First-principles data

1. AuBr, sheet, +1.5% uniaxial strain in its plane, at right angles to a shortest lattice vector: TPSS electron affinity 3.29 eV
2. ZrPtSi (space group F-43m), -0.5% biaxial strain in the (001) plane: PBE calculated smallest direct gap 1.836 eV
3. Li2PbIn (space group P4/mmm), P4/mmm order with 67% unlike pairs: PBE lattice constant a 5.002 Å, lattice constant c 3.410 Å, density 6.537 g/cm³, mean distance to the nearest neighbour 3.027 Å
4. Mn₂GaAl₂Si (space group No. 99): r2SCAN+rVV10 net magnetic moment 0.68 μB per atom
5. Mg₃CdZn₂O₆ (space group No. 156), -0.5% [112̄0] uniaxial strain: PBE mean electron effective mass 0.28 electron masses
6. LiMnO2 (space group R3m): PBE (remark: not the ground state) density 4.039 g/cm³, mean distance to the nearest neighbour 2.060 Å, lattice constant a 2.958 Å, lattice constant c 15.28 Å, mean distance from the Mn site to its 6 nearest neighbours 2.040 Å [experiment: LiMnO2 (orthorhombic, Pmmn): density 4.2 g/cm³]
7. AgCu₂Ge (space group No. 6), -4.5% [010] uniaxial strain, lateral dimensions fixed: PET-OMAD-S (machine-learned potential) energy relative to the unstrained cell 17.16 meV/atom, uniaxial stress, positive in tension -9.505 GPa
8. TiGeO₄ (space group No. 47), +2% [100] uniaxial strain, lateral dimensions fixed: PW91 calculated smallest direct gap 1.145 eV
9. MnCoNi6 (space group P4/mmm): PBE net magnetic moment 1.09 μB per atom
10. HfZrS2Se2, sheet: PBE0@PBE electron affinity 4.47 eV
11. RuNi3Cu2Al4 (space group P3m1): r2SCAN (remark: doubtful: it includes the strain energy of another functional's geometry) formation energy -0.31 eV per atom
12. silicon carbide (space group No. 160): rev-vdW-DF2 volume 11.4 Å³ per atom [experiment: SiC (P3m1): volume 10.34 Å³/atom (diffraction)]
13. SbBN₂ (space group No. 164): HSE06 calculated band gap 2.41 eV
14. Li₂Al (space group No. 63): PET-OMat-S (machine-learned potential) bulk modulus 31 GPa
15. Sc₃Al₅N₈ (space group No. 6): PBEsol mean distance from the Sc site to its 4 nearest neighbours 2.052 Å
16. CoCuSi₂ (space group No. 26): rSCAN density of states within about 0.2 eV of the Fermi level 0.281 states/eV per atom